{"compound": "Ca2PtGaO6", "space_group": "R-3, rhombohedral", "system": "at 12 GPa", "method": "HSE06", "cell volume per atom [Å³/atom]": 10.6}
{"compound": "Sn2Ge7Si3", "space_group": "P3m1, trigonal", "method": "PBEsol", "cell volume per atom [Å³/atom]": 23.9}
{"compound": "Y3CuNi2", "space_group": "P4/mmm", "method": "r²SCAN", "cell volume per atom [Å³/atom]": 19.7}
{"compound": "VIrCo", "space_group": "P63/mmc", "system": "+0.75% biaxial strain in the (0001) plane", "method": "HSE06", "cell volume per atom [Å³/atom]": 12.2}
{"compound": "ScGe2", "space_group": "Cmcm, orthorhombic", "method": "HSEsol", "cell volume per atom [Å³/atom]": 17.7}
{"compound": "HfNbSn", "space_group": "I4/mmm, tetragonal", "method": "r²SCAN", "cell volume per atom [Å³/atom]": 20.9}
{"compound": "RuAl", "space_group": "P4/mmm, tetragonal", "experiment": "RuAl (Pm-3m): volume 13.39 Å³/atom (diffraction)", "method": "r²SCAN", "cell volume per atom [Å³/atom]": 13.3}
{"compound": "YNiCu", "space_group": "P-6m2, hexagonal", "method": "BEEF-vdW", "cell volume per atom [Å³/atom]": 18.1}
{"compound": "PoCl", "space_group": "C2/m, monoclinic", "method": "r2SCAN+rVV10", "cell volume per atom [Å³/atom]": 30.5}
{"compound": "Rb2CaThO4", "space_group": "P2/m, monoclinic", "system": "under biaxial strain of +2.4% in the (010) plane", "method": "r²SCAN", "cell volume per atom [Å³/atom]": 19.1}
{"compound": "CrC2", "space_group": "P6_422, hexagonal", "method": "PET-OMat-S (machine-learned potential)", "cell volume per atom [Å³/atom]": 7.2}
{"compound": "TaCu", "space_group": "Pmmn, orthorhombic", "method": "PBEsol", "cell volume per atom [Å³/atom]": 14.8}
{"compound": "Rb3KI4", "space_group": "Cmmm", "method": "WC", "cell volume per atom [Å³/atom]": 47.6}
{"compound": "ScSbO3", "space_group": "C2/m, monoclinic", "method": "SevenNet-0+D3(BJ) (machine-learned potential)", "cell volume per atom [Å³/atom]": 13.6}
{"compound": "LiAlS2", "space_group": "P63/mmc", "method": "PET-OMat-S (machine-learned potential)", "cell volume per atom [Å³/atom]": 19.7}
{"compound": "Li2CaI4", "space_group": "C2/m", "method": "PET-OMat-S (machine-learned potential)", "cell volume per atom [Å³/atom]": 37.9}